Computed values

According to DFT-r2SCAN, Al2BaPd2 (space group I4/mmm, tetragonal) has a modulus of rigidity (G) of 20.4 GPa, an E of 54.0 GPa, a Poisson's ratio (μ) of 0.32, a crystallographic density D_x of 6.11 g/cm^3, a hydrostatic bulk modulus of 48.5 GPa and an elastic anisotropy (universal index) of 1.1.

At the DFT-r2SCAN level, Al4Ti5Zn (space group P4/mmm, tetragonal) shows a modulus of rigidity (G) of 77.4 GPa, an E of 191 GPa, a Poisson's ratio (μ) of 0.23, a crystallographic density D_x of 4.29 g/cm^3, a hydrostatic bulk modulus of 119 GPa and an elastic anisotropy (universal index) of 0.94.

According to r²SCAN+rVV10, BaBi2Rh (space group Cmcm, orthorhombic) has a modulus of rigidity (G) of 23.1 GPa, an E of 61.5 GPa, a Poisson's ratio (μ) of 0.33, a crystallographic density D_x of 9.25 g/cm^3, a hydrostatic bulk modulus of 59.5 GPa and an elastic anisotropy (universal index) of 0.05.

According to r²SCAN+rVV10, ScSe3 (space group Cmcm, orthorhombic) has a modulus of rigidity (G) of 31.3 GPa, an E of 79.9 GPa, a Poisson's ratio (μ) of 0.28, a crystallographic density D_x of 5.55 g/cm^3, a hydrostatic bulk modulus of 51.5 GPa and an elastic anisotropy (universal index) of 3.0.

According to DFT-r2SCAN, AlC2V4Zn (space group P-6m2, hexagonal) has a modulus of rigidity (G) of 119 GPa, an E of 291 GPa, a Poisson's ratio (μ) of 0.23, a crystallographic density D_x of 5.61 g/cm^3, a hydrostatic bulk modulus of 177 GPa and an elastic anisotropy (universal index) of 0.06.

According to r²SCAN+rVV10, I3Pr3Ru (space group P2_1/m, monoclinic) has a modulus of rigidity (G) of 15.8 GPa, an E of 39.6 GPa, a Poisson's ratio (μ) of 0.25, a crystallographic density D_x of 6.10 g/cm^3, a hydrostatic bulk modulus of 26.3 GPa and an elastic anisotropy (universal index) of 0.36.

When Pa (I4/mmm) is measured, the density is 15.37 g/cm³ (α, 298 K) and the bulk modulus is 118 GPa (Pa-I, body-centered tetragonal, 298 K, isothermal, Birch-Murnaghan fit, high-pressure X-ray diffraction). At the DFT-r2SCAN level, Pa (space group I4/mmm) shows a modulus of rigidity (G) of 46.6 GPa, an E of 121 GPa, a Poisson's ratio (μ) of 0.30, a crystallographic density D_x of 15.7 g/cm^3, a hydrostatic bulk modulus of 100 GPa and an elastic anisotropy (universal index) of 3.1.

According to DFT-r2SCAN, BaO7Pr2Sc2 (space group P4_2/mnm, tetragonal) has a modulus of rigidity (G) of 74.6 GPa, an E of 191 GPa, a Poisson's ratio (μ) of 0.28, a crystallographic density D_x of 5.95 g/cm^3, a hydrostatic bulk modulus of 145 GPa and an elastic anisotropy (universal index) of 0.05.

At the DFT-r2SCAN level, Sc4Sb3Se (space group Cmmm) shows a modulus of rigidity (G) of 45.4 GPa, an E of 113 GPa, a Poisson's ratio (μ) of 0.24, a crystallographic density D_x of 5.35 g/cm^3, a hydrostatic bulk modulus of 73.3 GPa and an elastic anisotropy (universal index) of 0.67.

When C2Cr3 (Pnma) is measured, the shear modulus is 182 GPa (polycrystal, ultrasonic interferometry), the Poisson's ratio is 0.28, the density is 6.7 g/cm³ (298 K) and the bulk modulus is 292 GPa (powder, synchrotron XRD in a diamond anvil cell to 44.5 GPa). When C2Cr3 (orthorhombic, Pnma) is measured, the Young's modulus is 400 GPa (approximate value). According to DFT-r2SCAN, C2Cr3 (space group R-3c, rhombohedral) has a modulus of rigidity (G) of 119 GPa, an E of 296 GPa, a Poisson's ratio (μ) of 0.25, a crystallographic density D_x of 6.11 g/cm^3, a hydrostatic bulk modulus of 195 GPa and an elastic anisotropy (universal index) of 0.09.

According to DFT-r2SCAN, CRuV2 (space group R-3m, rhombohedral) has a modulus of rigidity (G) of 126 GPa, an E of 328 GPa, a Poisson's ratio (μ) of 0.30, a crystallographic density D_x of 7.90 g/cm^3, a hydrostatic bulk modulus of 273 GPa and an elastic anisotropy (universal index) of 1.4.

At the DFT-r2SCAN level, AuNb6Pt (space group Pm-3, cubic) shows a modulus of rigidity (G) of 81.1 GPa, an E of 215 GPa, a Poisson's ratio (μ) of 0.33, a crystallographic density D_x of 11.2 g/cm^3, a hydrostatic bulk modulus of 205 GPa and an elastic anisotropy (universal index) of 0.89.

According to DFT-r2SCAN, AlFe14Zn (space group P4/mmm, tetragonal) has a modulus of rigidity (G) of 55.2 GPa, an E of 149 GPa, a Poisson's ratio (μ) of 0.35, a crystallographic density D_x of 7.63 g/cm^3, a hydrostatic bulk modulus of 163 GPa and an elastic anisotropy (universal index) of 5.6.

In the lab, YAgTe2 (P-421m) shows a density of 6.45 g/cm³ (tetragonal, AgGdTe2 type, X-ray). At the r²SCAN+rVV10 level, YAgTe2 (space group P-421m) shows a modulus of rigidity (G) of 23.0 GPa, an E of 59.4 GPa, a Poisson's ratio (μ) of 0.29, a crystallographic density D_x of 6.40 g/cm^3, a hydrostatic bulk modulus of 47.2 GPa and an elastic anisotropy (universal index) of 0.76.

According to r²SCAN+rVV10, Te2Se (space group P63/mmc) has a modulus of rigidity (G) of 26.2 GPa, an E of 68.6 GPa, a Poisson's ratio (μ) of 0.31, a crystallographic density D_x of 6.51 g/cm^3, a hydrostatic bulk modulus of 56.1 GPa and an elastic anisotropy (universal index) of 1.9.

At the DFT-r2SCAN level, Pd7Sb (space group Fm-3m) shows a modulus of rigidity (G) of 33.8 GPa, an E of 95.2 GPa, a Poisson's ratio (μ) of 0.41, a crystallographic density D_x of 11.6 g/cm^3, a hydrostatic bulk modulus of 175 GPa and an elastic anisotropy (universal index) of 3.2.